SbAsTa2O8 in P1
functional: GLLB-SC
calculated energy gap: 4.0 eV

K2NbO6Ta in Pm, #6, (001) in-plane biaxial strain of -4.5%, no out-of-plane cell relaxation
functional: PBEsol
calculated energy gap: 1.8 eV
observed: unstrained KTa0.5Nb0.5O3 (alloy): band gap 3.6 eV

Hf2PTe2, two-dimensional (2D) nanosheet
functional: r2SCAN
calculated energy gap: 0.0 eV

BaO2SV in Pmm2, #25, alternating spin-up and spin-down (100) planes
functional: r²SCAN+rVV10
calculated energy gap: 0.0 eV

YGa3 in Pm-3m, on the lattice of YAl3
functional: PBEsol
calculated energy gap: 0.0 eV

NbP in I41md, #109, (001) in-plane biaxial strain of +3%, no out-of-plane cell relaxation
functional: rSCAN
calculated energy gap: 0.0 eV
observed: unstrained NbP (I41md): band gap 0 eV (a metal, no gap)

CrO4Ta in I41md, #109, +1% biaxial strain parallel to (001)
functional: PBE
calculated energy gap: 1.3 eV
observed: unstrained CrO4Ta (alloy, P42/mnm): band gap 2.82 eV (UV-vis diffuse reflectance)

trigonal Se in P3221, -0.75% uniaxial strain along [11-20]
functional: HSE06@PBE
calculated energy gap: 1.5 eV
observed: unstrained Se (hexagonal, P3121): band gap 1.74 eV (300 K)

cubic BaO3Ti in Pm-3m, #221, +0.75% biaxial strain parallel to (110)
functional: PBE
calculated energy gap: 1.6 eV
observed: unstrained BaO3Ti (Pm-3m): band gap 3.41 eV (thermal gap from high-temperature equilibrium conductivity (above 600 C), conductivity minimum vs PO2)

Ba2SrTi3O9 in P4mm, -1.6% biaxial strain in the (001) plane
functional: PBE
calculated energy gap: 1.9 eV

N7NbTi4Zr2 in R-3m, #166, +0.5% biaxial strain parallel to (0001)
functional: r²SCAN+rVV10
calculated energy gap: 0.0 eV

HfO3Pb in I4/m, #87
functional: PBE
calculated energy gap: 2.3 eV
observed: HfO3Pb (perovskite, Pbam): band gap 3.4 eV (optical measurement)

Cd5HgS3Te3 in P3m1, #156
functional: HSE06
calculated energy gap: 0.4 eV

Cu2ZnO4 in I41/a, -0.5% biaxial strain in the (110) plane
functional: WC
calculated energy gap: 0.0 eV

HfS2Se2Sn in P2/m, #10, +0.5% biaxial strain parallel to (100)
functional: RPBE
calculated energy gap: 0.0 eV

Al2C2Hf3Ti in P-6m2, #187
functional: PBEsol
calculated energy gap: 0.0 eV